Ba2PrSbO6 (space group Fm-3m) (+2.4% biaxial strain in the (110) plane, other dimensions held) was studied in PBEsol, where its spin polarisation of the electronic states near the Fermi level equals 100 %, its highest spin moment of any atom equals 1.808 μB, its strain energy per atom equals 15.31 meV per atom and its mean in-plane stress σ∥ (positive = tensile) equals 6.434 GPa.

Fe2AlO4 spinel (space group Fd-3m) (+3.6% shear strain between [001] and [110]) was studied in PBEsol (remark: doubtful: the average over energy may be far from the value at the Fermi level itself, and can even change the other way), where its spin polarisation of the electronic states near the Fermi level equals -70.97 %.

Within PBEsol, VAlO3 (space group R32) (+0.5% biaxial strain in the (0001) plane) is found to have a spin polarisation of the electronic states near the Fermi level of 99.99 %, a highest spin moment of any atom of 1.825 μB, a strain energy per atom of 0.528 meV per atom and a mean in-plane stress σ∥ (positive = tensile) of 2.234 GPa.

double perovskite Ba2CoMoO6 was studied in r²SCAN, where its spin polarisation of the electronic states near the Fermi level equals -100 % and its highest spin moment of any atom equals 2.713 μB. When it is measured, the ordered moment is 2 μB (for Co, 4 K, neutron diffraction).

LiFeNbO4 (space group #74) (ε_[100] = +2.4%, uniaxial) was studied in LDA, where its spin polarisation of the electronic states near the Fermi level equals -77.98 %, its highest spin moment of any atom equals 3.357 μB, its strain energy per atom equals 1.835 meV per atom and its uniaxial stress σ (positive in tension) equals 2.384 GPa.

Within PBEsol, FeF2 (space group #136) (remark: not the ground state) is found to have a spin polarisation of the electronic states near the Fermi level of -100 % and a highest spin moment of any atom of 3.668 μB. Measurements on it find an ordered moment of 3.93 μB (rutile, single crystal, for Fe, high-energy nonresonant magnetic x-ray diffraction).

Within PBEsol, Co2CuAl2 (space group I4/mmm) is found to have a spin polarisation of the electronic states near the Fermi level of -54.20 %, a highest spin moment of any atom of 1.189 μB, a Drude plasma energy ħω_p averaged over directions of 4.787 eV, a free-carrier plasma energy in the ab plane of 4.757 eV, a Drude plasma energy ħω_p along the c axis of 4.847 eV and a direction-averaged ρλ of 10.80 10⁻¹⁶ Ω m².

Within PBEsol, NaLiFe2Sb2 (space group #99) (remark: doubtful) is found to have a spin polarisation of the electronic states near the Fermi level of 31.54 %.

RhCo11 (space group Pmm2) was studied in PBEsol, where its spin polarisation of the electronic states near the Fermi level equals -35.99 % and its highest spin moment of any atom equals 1.666 μB.

Within PBEsol, CoRuCu4 (space group R-3m) is found to have a spin polarisation of the electronic states near the Fermi level of -66.62 % and a highest spin moment of any atom of 1.416 μB.

A sheet of VSe2 was studied in r²SCAN, where its spin polarisation of the electronic states near the Fermi level equals 76.48 %.

Within PBE, Cr3NbN4 (space group #123) (keeping the Ti3NbN4 lattice) is found to have a spin polarisation of the electronic states near the Fermi level of 20.41 %.

Within RPBE, Co2CuAg (space group #156) (remark: doubtful) is found to have a spin polarisation of the electronic states near the Fermi level of -45.69 %.

La3FeAl2O9 (space group #123) (ε_[001] = +1.5%, uniaxial) was studied in PBE (remark: doubtful: the k-mesh, or the interpolation on it, may be too coarse), where its spin polarisation of the electronic states near the Fermi level equals -52.28 % and its highest spin moment of any atom equals 2.118 μB.

MnPtNi6 (space group Fm-3m) (+0.75% uniaxial strain along [001]) was studied in PBEsol (remark: doubtful), where its spin polarisation of the electronic states near the Fermi level equals -46.78 %.

Within PBEsol, Co8Si3Ge (space group Pm) (-1% uniaxial strain along [010]) is found to have a spin polarisation of the electronic states near the Fermi level of -5.80 %, a highest spin moment of any atom of 0.309 μB, a strain energy per atom of 1.039 meV per atom and a uniaxial stress σ (positive in tension) of -2.960 GPa.